Computed values

1. rhombohedral Si7Sn [R3m, #160], on the lattice of GeSi7: DFT-PBEsol mean density of states in a window of roughly ±0.2 eV centred on E_F 0.111 states/eV per atom
2. MgZr3N [Pmmm], -1.2% uniaxial strain along [100]: DFT-PBEsol mean density of states in a window of roughly ±0.2 eV centred on E_F 0.621 states/eV per atom, strain energy E_s 1.739 meV atom⁻¹, uniaxial tensile stress (negative in compression) -2.248 GPa
3. HfZr2Ru3 [P4/mmm], -3% uniaxial strain along [001]: DFT-PBEsol mean density of states in a window of roughly ±0.2 eV centred on E_F 0.306 states/eV per atom, strain energy E_s 15.20 meV atom⁻¹, uniaxial tensile stress (negative in compression) -9.878 GPa
4. TiNbMoCu [F-43m], +1% biaxial strain in the (001) plane, other dimensions held: DFT-PBEsol mean density of states in a window of roughly ±0.2 eV centred on E_F 1.004 states/eV per atom, average v_F 3.360 10⁵ m/s, strain energy E_s 3.580 meV atom⁻¹, direction-averaged in-plane stress σ_ip (positive for tension) 3.747 GPa
5. rhombohedral PdTeY2 [R-3m, #166]: WC mean density of states in a window of roughly ±0.2 eV centred on E_F 0.647 states/eV per atom, average v_F 3.299 10⁵ m/s
6. D03 Fe3Ge: r2SCAN+SOC mean density of states in a window of roughly ±0.2 eV centred on E_F 0.814 states/eV per atom, maximum atom-resolved spin moment 2.661 μB, largest orbital moment magnitude on any atom 0.072 μB; vs observed: Fe3Ge (Pm-3m): ordered moment 2.2 μB (for Fe, by magnetisation measurements)
7. trigonal Al2Hf3Nb [P-3m1, #164]: DFT-PBEsol mean density of states in a window of roughly ±0.2 eV centred on E_F 0.862 states/eV per atom, Hill-averaged shear modulus G_H 60.61 GPa, Hill-averaged Young's modulus 157.2 GPa, stiffness matrix element C11 223.6 GPa, stiffness matrix element C12 104.0 GPa, stiffness matrix element C13 72.35 GPa
8. orthorhombic Hf4NO [Cmmm, #65]: DFT-PBEsol mean density of states in a window of roughly ±0.2 eV centred on E_F 0.392 states/eV per atom, ħω_p (directional average) 3.823 eV, product of resistivity and electron mean free path, averaged over directions 16.40 10⁻¹⁶ Ω m²
9. BeHf [Cmcm]: DFT-PBEsol mean density of states in a window of roughly ±0.2 eV centred on E_F 1.171 states/eV per atom, average v_F 2.864 10⁵ m/s, ħω_p (directional average) 4.743 eV, product of resistivity and electron mean free path, averaged over directions 7.690 10⁻¹⁶ Ω m²
10. cubic Co2GaZn [Fm-3m, #225]: WC mean density of states in a window of roughly ±0.2 eV centred on E_F 0.580 states/eV per atom, average v_F 3.659 10⁵ m/s
11. Au2NiIn [I4/mmm]: DFT (LDA) mean density of states in a window of roughly ±0.2 eV centred on E_F 0.477 states/eV per atom, average v_F 7.885 10⁵ m/s
12. tetragonal Ca2Ni3P4 [P-4m2, #115]: OFR2 mean density of states in a window of roughly ±0.2 eV centred on E_F 0.465 states/eV per atom
13. rhombohedral CMgTi2 [R3m, #160]: DFT-HSE06 mean density of states in a window of roughly ±0.2 eV centred on E_F 0.440 states/eV per atom, average v_F 4.160 10⁵ m/s
14. tetragonal AlTa8 [I4/mmm, #139], +0.5% biaxial strain in the (001) plane: DFT-r2SCAN mean density of states in a window of roughly ±0.2 eV centred on E_F 0.976 states/eV per atom, strain energy E_s 0.690 meV atom⁻¹, direction-averaged in-plane stress σ_ip (positive for tension) 0.968 GPa
15. hexagonal MoSi2W [P-6m2, #187]: DFT-HSE06 mean density of states in a window of roughly ±0.2 eV centred on E_F 0.286 states/eV per atom, average v_F 5.224 10⁵ m/s
16. NbPt3 [Pm-3m]: WC mean density of states in a window of roughly ±0.2 eV centred on E_F 1.369 states/eV per atom, average v_F 2.500 10⁵ m/s
17. trigonal Al2LuMgPt2 [P-3m1, #164]: mBEEF mean density of states in a window of roughly ±0.2 eV centred on E_F 0.412 states/eV per atom
18. hexagonal AlAsC2Mo4 [P-6m2, #187]: DFT (LDA) mean density of states in a window of roughly ±0.2 eV centred on E_F 0.651 states/eV per atom
19. orthorhombic InV3 [Cmmm, #65]: DFT-PBEsol mean density of states in a window of roughly ±0.2 eV centred on E_F 1.157 states/eV per atom, average v_F 2.728 10⁵ m/s, ħω_p (directional average) 4.520 eV, product of resistivity and electron mean free path, averaged over directions 8.162 10⁻¹⁶ Ω m²
20. ScRhPt2 [P4/mmm]: DFT-HSE06 mean density of states in a window of roughly ±0.2 eV centred on E_F 0.621 states/eV per atom, average v_F 5.289 10⁵ m/s
21. tetragonal BiEr2S2 [I4/mmm, #139]: MGGAC mean density of states in a window of roughly ±0.2 eV centred on E_F 2.177 states/eV per atom, degree of spin polarisation around E_F -91.37 %, maximum atom-resolved spin moment 2.732 μB
22. tetragonal Au3V [P4/mmm, #123]: WC (remark: not the ground state; doubtful) mean density of states in a window of roughly ±0.2 eV centred on E_F 0.877 states/eV per atom, average v_F 3.871 10⁵ m/s
23. ZrTe2 [R-3m]: TPSS mean density of states in a window of roughly ±0.2 eV centred on E_F 0.280 states/eV per atom, average v_F 4.550 10⁵ m/s
24. orthorhombic Cu3Ni3Sn2 [Fmmm, #69]: DFT-HSE06 mean density of states in a window of roughly ±0.2 eV centred on E_F 0.395 states/eV per atom